Computed values

compound; symmetry; system; measured; method; remark; result
Mg₅Ge; R32; Cd_Mg (next to 3 Ge and 9 Mg), 1 out of 20; -; DFT (PBE); doubtful; density of states N(E) averaged over approximately E_F ± 0.4 eV 0.452 states/eV per atom
CsRbPb2Cl3IBr2; Pmm2; -; -; DFT (r2SCAN); -; formation energy per atom -1.6 eV atom⁻¹
WTi₃N₄; P3̄m1; V_Ti× (site 2 of 2), 32-atom simulation cell, with respect to the elemental phases; -; DFT (PBE); doubtful: it includes the strain energy of another functional's geometry; defect formation energy 2.7 eV
ordered InP₀.₈As₀.₂; Cm; V_In× (site 5 of 5), 30-atom simulation cell, with respect to the elemental phases; -; PBE+D3; doubtful: it includes the strain energy of another functional's geometry; defect formation energy 3.6 eV
IrPtSi₂; P2₁/m; (010) face, t_film = 7.2 Å; -; DFT (PBE); -; surface energy γ 1.8 J m⁻²
orthorhombic-II zirconia; -; -; ZrO2 (P21/c): formation enthalpy -1101 kJ/mol (at 298.15 K); DFT (r2SCAN); -; formation energy per atom -3.7 eV atom⁻¹
ordered Sc₀.₅In₀.₅N; C2/m; (010) face, t_film = 6.4 Å; -; DFT (LDA); -; calculated lowest direct bandgap 0.293 eV
CaBiS₂F; P4/nmm; sheet, N = 2 layers; -; PBE+D3(BJ); -; cleavage energy E_cl 0.7 J m⁻²